DFT results

According to r2SCAN+rVV10, As4Se2S3 (C2/c) has a band-gap shift per unit pressure of -54.3 meV/GPa, a calculated band-gap deformation potential dE_g/d ln V of 1.01 eV, a calculated direct band gap deformation potential ∂E$_{g}$,dir/∂ln V of 1.09 eV and a modulus of hydrostatic compression of 18.6 GPa. At the r2SCAN+rVV10 level, Ba$_{4}$Sb$_{2}$O (P2$_{1}$/m) shows a band-gap shift per unit pressure of -21.1 meV/GPa, a calculated band-gap deformation potential dE_g/d ln V of 0.46 eV and a modulus of hydrostatic compression of 21.7 GPa. According to r2SCAN, half-Heusler TmAuSn (remark: 4f levels left out) has a band-gap shift per unit pressure of 7.7 meV/GPa, a calculated band-gap deformation potential dE_g/d ln V of -0.73 eV, a calculated direct band gap deformation potential ∂E$_{g}$,dir/∂ln V of -8.35 eV and a modulus of hydrostatic compression of 94.9 GPa. According to r2SCAN, Sr$_{2}$BiAlO$_{6}$ (P2$_{1}$/c) has a band-gap shift per unit pressure of 47.0 meV/GPa, a calculated band-gap deformation potential dE_g/d ln V of -7.18 eV, a calculated direct band gap deformation potential ∂E$_{g}$,dir/∂ln V of -7.14 eV and a modulus of hydrostatic compression of 153 GPa. In experiments on Pd3P2S8 (P-3m1), the bulk modulus is 17 GPa (powder, synchrotron XRD in a diamond anvil cell). At the r2SCAN+rVV10 level, Pd3P2S8 (P-3m1) shows a band-gap shift per unit pressure of -53.4 meV/GPa, a calculated band-gap deformation potential dE_g/d ln V of 1.01 eV, a calculated direct band gap deformation potential ∂E$_{g}$,dir/∂ln V of 0.33 eV and a modulus of hydrostatic compression of 18.9 GPa. At the r2SCAN+rVV10 level, CuH$_{3}$IO$_{6}$·H$_{2}$O (P2$_{1}$2$_{1}$2$_{1}$) shows a band-gap shift per unit pressure of -35.4 meV/GPa, a calculated band-gap deformation potential dE_g/d ln V of 1.56 eV, a calculated direct band gap deformation potential ∂E$_{g}$,dir/∂ln V of 1.42 eV, a volume scaling exponent of the magnetic moment of -0.01 and a modulus of hydrostatic compression of 43.9 GPa. According to r2SCAN, NaTmS$_{2}$ (R-3m) (remark: 4f levels left out) has a band-gap shift per unit pressure of -45.9 meV/GPa, a calculated band-gap deformation potential dE_g/d ln V of 2.33 eV, a calculated direct band gap deformation potential ∂E$_{g}$,dir/∂ln V of 1.60 eV and a modulus of hydrostatic compression of 50.8 GPa. According to r2SCAN, KErP$_{2}$S$_{7}$ (P2$_{1}$/c) (remark: 4f levels left out) has a band-gap shift per unit pressure of -16.9 meV/GPa, a calculated band-gap deformation potential dE_g/d ln V of 0.39 eV, a calculated direct band gap deformation potential ∂E$_{g}$,dir/∂ln V of 0.45 eV and a modulus of hydrostatic compression of 23.0 GPa. At the r2SCAN level, K$_{2}$LiGaAs$_{2}$ (Cmce) shows a band-gap shift per unit pressure of 144 meV/GPa, a calculated band-gap deformation potential dE_g/d ln V of -3.97 eV, a calculated direct band gap deformation potential ∂E$_{g}$,dir/∂ln V of -4.26 eV and a modulus of hydrostatic compression of 27.6 GPa. At the r2SCAN+U level, Fe$_{5}$(PO$_{4}$)$_{4}$ (P-1) shows a band-gap shift per unit pressure of -6.7 meV/GPa, a calculated band-gap deformation potential dE_g/d ln V of 0.49 eV, a calculated direct band gap deformation potential ∂E$_{g}$,dir/∂ln V of 0.43 eV, a volume scaling exponent of the magnetic moment of 0.02 and a modulus of hydrostatic compression of 73.2 GPa. At the r2SCAN level, KSi (I4$_{1}$/acd) shows a band-gap shift per unit pressure of 84.4 meV/GPa, a calculated band-gap deformation potential dE_g/d ln V of -1.59 eV, a calculated direct band gap deformation potential ∂E$_{g}$,dir/∂ln V of -1.76 eV and a modulus of hydrostatic compression of 18.8 GPa. According to r2SCAN, Tl$_{2}$PbCu(NO$_{2}$)$_{6}$ (Fmmm) has a band-gap shift per unit pressure of -39.3 meV/GPa, a calculated band-gap deformation potential dE_g/d ln V of 1.41 eV, a calculated direct band gap deformation potential ∂E$_{g}$,dir/∂ln V of 1.17 eV, a volume scaling exponent of the magnetic moment of 0.02 and a modulus of hydrostatic compression of 35.9 GPa. At the r2SCAN+rVV10 level, LaSc$_{3}$Te$_{6}$ (P2$_{1}$/m) shows a band-gap shift per unit pressure of -27.1 meV/GPa, a calculated band-gap deformation potential dE_g/d ln V of 1.46 eV, a calculated direct band gap deformation potential ∂E$_{g}$,dir/∂ln V of 1.29 eV and a modulus of hydrostatic compression of 53.9 GPa. At the r2SCAN+rVV10 level, C$_{32}$H$_{30}$Cu$_{2}$N$_{6}$O$_{6}$ (P-1) shows a band-gap shift per unit pressure of -7.7 meV/GPa, a calculated band-gap deformation potential dE_g/d ln V of 0.09 eV, a calculated direct band gap deformation potential ∂E$_{g}$,dir/∂ln V of 0.02 eV and a modulus of hydrostatic compression of 12.2 GPa. According to r2SCAN+rVV10, orthorhombic SiP (Cmc21) has a band-gap shift per unit pressure of -189 meV/GPa, a calculated band-gap deformation potential dE_g/d ln V of 4.54 eV and a modulus of hydrostatic compression of 24.1 GPa. According to r2SCAN, catamarcaite (Cu$_{6}$GeWS$_{8}$) has a band-gap shift per unit pressure of 37.4 meV/GPa, a calculated band-gap deformation potential dE_g/d ln V of -2.48 eV and a modulus of hydrostatic compression of 66.3 GPa.